Computed values

| Formula | Symmetry | System | Theory | Result | measured |
|---|---|---|---|---|---|
| trigonal intermetallic RuCoNiAl3 | P3m1, no. 156 | - | PBE | lattice constant a 4.128 Å; lattice constant c 5.060 Å | - |
| Ta2NbWAl12 | Pmmm | - | PBEsol | lattice constant a 3.829 Å; lattice constant b 7.616 Å; lattice constant c 8.452 Å | - |
| ilmenite NaNbO3 | - | - | PBEsol | lattice constant a 5.331 Å; lattice constant c 15.61 Å | a = 5.335, c = 15.611 Å (powder, Powder X-ray Rietveld refinement) |
| hexagonal tantalum tungsten selenide TaWSe4 | P-6m2, no. 187 | I_Se defect (next to 3 Ta), 1 of 16 replaced | rev-vdW-DF2 | lattice constant a 3.390 Å; lattice constant c 13.12 Å; mean distance from the doped site to its 3 nearest neighbours 2.834 Å; change in volume per atom 1.887 % | - |